First-principles data

Crystal	Space group	System	Theory	Calculated bandgap energy [eV]	lab value
InBSbAs	R3m	-	revPBE	0.0	-
orthorhombic Pt3Cu4Al5	Cmm2, orthorhombic	on the lattice of Co3Cu4Al5	GGA-PBEsol	0.0	-
pyrite-type RuO2	-	at 6 GPa	r²SCAN	0.0	RuO2 (phase not stated) at ambient pressure: band gap = 0 eV (metallic, no gap)
hexagonal AlCu	P-6m2, hexagonal	+0.8% biaxial strain in the (0001) plane	PBEsol+D3(BJ)-ATM	0.0	unstrained AlCu (body-centered orthorhombic): band gap = 0 eV (metallic, no gap)
Ta3Mo3N4	P4mm	+1% uniaxial strain along [110]	GGA-PBEsol	0.0	-
trigonal H2NiO2	P-3m1, trigonal	-	HSE	4.6	band gap = 3.5 eV (powder, UV-Vis diffuse reflectance edge)
4H-SiC	-	+1.5% biaxial strain in the (0001) plane	GW (G0W0@PBE)	3.0	unstrained SiC (4H, P63mc): band gap = 3.26 eV (300 K)
GeSiO4	Cm	-1% biaxial strain in the (100) plane	HSE06@PBE	6.0	-
cubic Ti3Ge	Pm-3n, cubic	-	r²SCAN+rVV10	0.0	-
trigonal BeZn3S4	P3m1, trigonal	-	HSE06@PBE	3.9	-
cubic BaZrO3	Pm-3m	on the lattice of PbZrO3	HSE06@PBE	5.1	unstrained BaZrO3 (perovskite, Pm-3m): band gap = 5.0 eV (powder, optical spectroscopy)
tetragonal Cd2ZnSe3	I4/mmm, tetragonal	-	GGA-PBE	0.0	Cd2ZnSe3 (alloy, P63mc): band gap = 1.99 eV (295 K, photoluminescence)
tetragonal Na4H3F	P4/mmm, tetragonal	+2.25% shear strain between [110] and [001]	GGA-PBEsol	3.8	-
γ-CuBr	F-43m	-	rev-vdW-DF2	0.2	band gap = 2.94 eV (cubic, 293 K)
cubic BaTiO3	-	-	GW (G0W0@PBE)	3.0	band gap = 3.41 eV (thermal gap from high-temperature equilibrium conductivity (above 600 C), conductivity minimum vs PO2)
trigonal InGa3Se3S	P3m1, trigonal	+4.5% uniaxial strain along [1-100]	PBE0+D3(BJ)-ATM	1.6	-
orthorhombic Pb4SSe3	Pmm2, orthorhombic	-	vdW-DF2	0.8	-
rhombohedral LiNbS3	R3c, rhombohedral	-	PBE0@PBE	2.4	-
tetragonal PbTiO3	-	+2% biaxial strain in the (110) plane	PBE0	4.0	-
rhombohedral InGaO3	R32, rhombohedral	-	GGA-PBE	1.4	InGaO3 (β-Ga2O3 type, C2/m): band gap = 3.3 eV (approximate)
tetragonal Nb2MoO6	P4_2/mnm, tetragonal	-	DFT-LDA	0.0	-
Ta3Al2C3Si2	R3m	-0.75% biaxial strain in the (10-10) plane	GGA-PBEsol	0.0	-
FeB-type HfSi	Pnma, orthorhombic	+2.4% biaxial strain in the (100) plane	GGA-PBEsol	0.0	-
Mg3As2	Pn-3m	+2.4% biaxial strain in the (001) plane	PBE0	1.8	unstrained Mg3As2 (cubic, Ia-3): band gap = 2.6 eV
orthorhombic NbV	Cmmm, orthorhombic	+0.75% shear strain between [100] and [001]	GGA-PBE	0.0	-
monoclinic Pb3ZrSn2O9	Cm, monoclinic	-	GGA-PBE	2.9	-
trigonal Ga2PI	P3m1, trigonal	-	DFT-LDA	0.0	-
WMoIrPt	Pmm2	-	GGA-PBE	0.0	-
orthorhombic SiGe	Pmma, orthorhombic	-1.6% uniaxial strain along [001]	GGA-PBE	0.4	Si0.5Ge0.5 (alloy, amorphous): optical gap = 1.43 eV (film, hydrogenated a-Si,Ge:H, about 50 at.% Ge, magnetron sputtered, Tauc plot)
tetragonal Cd7Pb	P4/mmm, tetragonal	-	GGA-PBE	0.0	-
MoSe2	-	two-dimensional (2D) nanosheet	PBE0@PBE	2.7	-
trigonal In2Ga3AlSb6	P3m1, trigonal	+3% shear strain between [1-100] and [11-20]	GGA-PBEsol	0.0	-